Li12SrHg (space group Fm-3c) by DFT-r2SCAN -> atomic volume 23 Å3/atom
LaAgSn (space group P63mc) by DFT-r2SCAN -> atomic volume 27 Å3/atom
sodium azide (space group R-3m) by DFT-r2SCAN -> atomic volume 14 Å3/atom
ScRhAl5 (space group P4/mmm) by DFT-PBEsol -> atomic volume 17 Å3/atom
lithium borofluoride (space group I-4) by r2SCAN+rVV10 -> atomic volume 13 Å3/atom [experiment: LiBF4 (P3121): volume 12.67 Å³/atom (200 K, diffraction)]
Sr2AgCd (space group Fm-3m) by DFT-r2SCAN -> atomic volume 31 Å3/atom
Sr5Cu6ThO12 (space group C2/m) by DFT-r2SCAN -> atomic volume 13 Å3/atom
YNiZn (space group P-62m) by DFT-r2SCAN -> atomic volume 18 Å3/atom
ZrNi4P2 (space group P42/mnm) by DFT-r2SCAN -> atomic volume 12 Å3/atom
NbCuBe (space group Imma) by DFT-r2SCAN -> atomic volume 13 Å3/atom
La3Sn (space group P63/mmc) by r2SCAN+rVV10 -> atomic volume 32 Å3/atom [experiment: La3Sn (Pm-3m): volume 33.65 Å³/atom (diffraction)]
BiTaBrF7 (space group P1) by DFT-r2SCAN -> atomic volume 18 Å3/atom
Li2BeSi (space group P63mc) by DFT-r2SCAN -> atomic volume 14 Å3/atom
BeThN2 (space group Cmc21) by r2SCAN+rVV10 -> atomic volume 14 Å3/atom
CaMgPd2 (space group P4/mmm) by DFT-r2SCAN -> atomic volume 19 Å3/atom
TiH2Se3 (space group P21) by r2SCAN+D4 -> atomic volume 22 Å3/atom
LiRh6P4 (space group P-6m2) by DFT-r2SCAN -> atomic volume 14 Å3/atom
TlGe2SbSe6 (space group P1) by r2SCAN+rVV10 -> atomic volume 29 Å3/atom
NaScTi2N4 (space group R-3m) by DFT-r2SCAN -> atomic volume 11 Å3/atom
BaSrCd (space group I4mm) by DFT-r2SCAN -> atomic volume 44 Å3/atom
RaGe3 (space group P63/mmc) by DFT-r2SCAN -> atomic volume 28 Å3/atom
Si2BAs (space group I-42d) by DFT-r2SCAN -> atomic volume 16 Å3/atom
Cs2NaSbCl6 double perovskite by HSE06+D3 -> atomic volume 30 Å3/atom
Na9Li16Lu6Ir5 (space group P4mm) by DFT-r2SCAN -> atomic volume 24 Å3/atom